DFT-PBEsol run on CsLaSi2Te2O12 (space group P-3) finished: volume = 14 Å³ per atom
DFT-r2SCAN run on HfFeAs (space group Pnma) finished: volume = 16 Å³ per atom
DFT-r2SCAN run on ScPd2Zn (space group I4/mmm) finished: volume = 16 Å³ per atom
DFT-r2SCAN run on Y6TaO12 (space group R-3) finished: volume = 14 Å³ per atom
DFT-r2SCAN run on SiP2O7 (space group P63/m), no spin finished: volume = 11 Å³ per atom [measured: SiP2O7 (P21/c): volume 10.88 Å³/atom (diffraction)]
DFT-r2SCAN run on Ti2Os3Si (space group Cmmm) finished: volume = 14 Å³ per atom
DFT-PBEsol run on NaCo3O6 (space group C2/m) finished: volume = 11 Å³ per atom
DFT-r2SCAN run on magnesium selenide (space group P63/mmc) finished: volume = 20 Å³ per atom
revTPSS run on Yb3InO (space group Pm-3m) finished: volume = 21 Å³ per atom
DFT-r2SCAN run on CoTeS (space group Pca21) finished: volume = 18 Å³ per atom
DFT-r2SCAN run on InAl(PO4)2 (space group C2/m) finished: volume = 11 Å³ per atom
DFT-HSE06 run on chalcopyrite-type zinc germanium phosphide finished: volume = 20 Å³ per atom [measured: volume 20.05 Å³/atom (diffraction)]
r²SCAN+rVV10 run on KPb2BiSe4 (space group C2/m) finished: volume = 30 Å³ per atom
r²SCAN+rVV10 run on BaMn2Bi2 (space group P-3m1) finished: volume = 32 Å³ per atom
DFT-r2SCAN run on Mn2Rh4GaBi2 (space group Cmcm) finished: volume = 20 Å³ per atom
r²SCAN+U run on Ni21OsO22 (space group P-1) finished: volume = 9 Å³ per atom